Computed values

Within HSE06@PBE, the (001) surface plane of zinc monoarsenide (ZnAs) (Pbca) (3.8 Å thick layer) is found to have a VBM depth below vacuum of 5.1 eV. An ultrathin sheet of GeSSe was studied in revPBE+D3 (remark: doubtful), where its VBM depth below vacuum equals 5.9 eV. Within PBE+D3(BJ), the (110) surface plane of gallium(III) phosphide (GaP) (15.4 Å thick layer) is found to have a VBM depth below vacuum of 5.3 eV. Experimentally, the (110) surface of GaP (F-43m) has an ionisation energy of 5.98 eV (single crystal, (110) face, 1x1 surface). An ultrathin sheet of manganese rhenium sulfide (MnReS4) (P-1) (1-layer-thick film) was studied in PBE+D3(BJ), where its VBM depth below vacuum equals 5.8 eV. Within r2SCAN, an ultrathin sheet of lead(II) sulfide (PbS) is found to have a VBM depth below vacuum of 4.6 eV. The (010) surface of GaAl3N4 (Cm) (4.7 Å film) was studied in HSE06@PBE, where its VBM depth below vacuum equals 6.3 eV. The (11-20) surface of wurtzite MgTe (P63mc) (11.5 Å film) was studied in LDA, where its VBM depth below vacuum equals 6.0 eV. The (11-20) surface plane of barium silver arsenide (BaAgAs) (P63/mmc) (4.6 Å thick layer) was studied in HSE06, where its VBM depth below vacuum equals 3.7 eV. Within PBEsol, a (11-20)-oriented HgMg3S2Se2 surface (P3m1) (10.4 Å thick layer) is found to have a VBM depth below vacuum of 5.9 eV. An ultrathin sheet of CdP2SnS6 (R-3) (2 layers thick) was studied in r2SCAN, where its VBM depth below vacuum equals 5.8 eV. Within RPBE, an ultrathin sheet of α-germanium monoselenide (Pnma) (1-layer-thick film) is found to have a VBM depth below vacuum of 4.4 eV. Experimentally, GeSe (orthorhombic layered, Pnma) has an ionisation energy of 5.48 eV (XPS). Within HSE06@PBE, a (0001)-oriented β-silicon nitride surface (4.4 Å thick layer) is found to have a VBM depth below vacuum of 6.7 eV. a (100)-oriented ordered In0.4Ga0.6Sb surface (Imm2) (6.7 Å thick layer) was studied in HSE06, where its VBM depth below vacuum equals 5.0 eV. Within HSE06@PBE, the (10-10) surface of 4H-SiC (P63mc) (8.0 Å film, hydrogen-capped) is found to have a VBM depth below vacuum of 5.6 eV. Within PW91, a thin film exposing the (010) face of ZrSiN2F2 (thickness t ≈ 7 Å (ordered-cell indices), Cl substitution at the outermost F sites) is found to have a VBM depth below vacuum of 5.9 eV. Within PBEsol, a (11-20)-oriented Sn2GeSeTe2 surface (P3m1) (8.5 Å thick layer) is found to have a VBM depth below vacuum of 4.6 eV.